DFT results

crystal  symmetry  theory  average volume per atom [A^3/atom]  expt.
CuZnGeO4  Pccm, No. 49  r²SCAN  12.7  -
Tl2InBr3  P-3m1, No. 164  r2SCAN+rVV10  30.6  -
Nb3TeI7  P3m1  HSE06+D3  29.8  -
KNaSb2S4  P1, No. 1  r2SCAN+rVV10  25.9  -
Cs3As5O9  P31m, No. 157  r²SCAN  22.7  volume 21.95 Å³/atom (diffraction)
RbAgAl2S4  I-4, No. 82  r2SCAN+rVV10  23.0  -
Co4P  P-421c, No. 114  r²SCAN  11.1  -
RbAgS  P-6m2  r2SCAN+rVV10  26.4  -
ZrTi3Sb2  P-3m1  r²SCAN  19.2  -
BaPbCu2F8  I422, No. 97  r²SCAN  15.5  -
Gd2NiSi2  Cmcm, No. 63  r²SCAN  20.2  -
Sr5Sm2O8  P-3m1, No. 164  r²SCAN  17.3  -
LiBiHf2S6  C2/m, No. 12  r2SCAN+rVV10  22.1  -
Sr2Fe2O5  Fdd2, No. 43  r2SCAN+U  14.1  Sr2Fe2O5 (Ima2): volume 13.57 Å³/atom (diffraction)
Rb2GeI2Cl4  I4/mmm, No. 139  r2SCAN+rVV10  31.3  -
NiScF6  C2, No. 5  r2SCAN+U  11.7  -